DFT results

When AuLi2AsTe4 (space group P-42m) (-1.6% biaxial strain in the (110) plane) is calculated with SevenNet-0 (machine-learned potential), the volume is 31 Å³ per atom.
When a sheet of GeSb2Se2Te2 (-1.5% biaxial strain in its plane) is calculated with RPBE, the hole mass (harmonic mean over directions) is 0.351 m_e.
When Al (space group Fm3̄m) is calculated with EAM (force field), the bulk modulus is 79 GPa. Experimentally, it has a bulk modulus of 75 GPa (adiabatic).
When NiPt₂Co (space group Pmmm) is calculated with DFT (PBEsol), the lattice constant a is 2.666 Å, the lattice constant b is 3.620 Å, the lattice constant c is 5.336 Å, the density is 16.38 g/cm³, the mean distance to the nearest neighbour is 2.613 Å and the shortest distance from Ni to its first shell of neighbours is 2.615 Å.
When ordered MoS₁.₅Se₀.₅ (space group P3̄m1) ((0001) plane strained biaxially by +3%) is calculated with GFN1-xTB (tight binding) (remark: doubtful: it relaxed to a cell whose proportions differ from the given one's by over 8%), the hole mass (harmonic mean over directions) is 1.163 m_e, the energy relative to the unstrained cell is 17.60 meV/atom and the mean in-plane stress, positive in tension is 4.844 GPa.
We ran DFT (PBE) on NiO (space group Fm3̄m) ((001) plane strained biaxially by +2.4%) (remark: not the ground state) and found that its longest distance from Ni to its first shell of neighbours is 2.153 Å.
When ordered In₀.₂₅Ga₀.₅Al₀.₂₅Sb (space group P1) is calculated with DFT (PBE), the lattice constant a is 4.465 Å, the lattice constant b is 7.740 Å, the lattice constant c is 7.770 Å, the density is 5.037 g/cm³ and the mean distance to the nearest neighbour is 2.710 Å.
When beta-quartz SiO₂ ((0001) plane strained biaxially by +1%) is calculated with non-SCC DFTB (tight binding), the energy relative to the unstrained cell is 1.123 meV/atom and the mean in-plane stress, positive in tension is 1.382 GPa.
We ran DFT (PBE) on Al₄TaTi (space group Amm2) and found that its volume is 16 Å³ per atom.
We ran DFT (PBEsol) on HgKSb (space group P6₃/mmc) (remark: doubtful) and found that its elastic constant C44 is 9.67 GPa, its Poisson's ratio (Hill average) is 0.241, its longitudinal speed of sound in a polycrystal is 2.748 km/s, its transverse speed of sound in a polycrystal is 1.605 km/s and its elastic Debye temperature is 164.3 K.
When GeSiN₂O (space group Cm) (-2.25% biaxial strain parallel to (100), zero out-of-plane strain) is calculated with HSE06 hybrid DFT, the calculated band gap is 5.6 eV.
When Sn₂Fe₃Mn₃N₂ (space group P4̄m2) ((100) plane strained biaxially by +0.8%) is calculated with DFT (PBE), the volume is 12 Å³ per atom.
When Mo2SeTe3 (space group P-6m2) (+1% biaxial strain in the (0001) plane) is calculated with PBE0@PBE, the calculated smallest direct gap is 1.569 eV.
When NaSn2As2 (space group R-3m) (+1.5% biaxial strain in the (0001) plane) is calculated with DFT (PBEsol), the density of states within about 0.2 eV of the Fermi level is 0.351 states/eV per atom, the energy relative to the unstrained cell is 3.573 meV/atom and the mean in-plane stress, positive in tension is 1.417 GPa.
When Cu2AlGaO4 (space group P-3m1) (-1% biaxial strain in the (0001) plane) is calculated with TPSS, the calculated band gap is 1.3 eV. As measured, unstrained CuAl0.5Ga0.5O2 (alloy, R-3m) has a band gap of 2.84 eV (optical absorption).
When FeMgCaH₆ (space group F4̄3m) (+1.5% biaxial strain parallel to (110), zero out-of-plane strain) is calculated with DFT (PBEsol), the lowest optical phonon at the zone centre (negative if imaginary) is 163.8 cm⁻¹.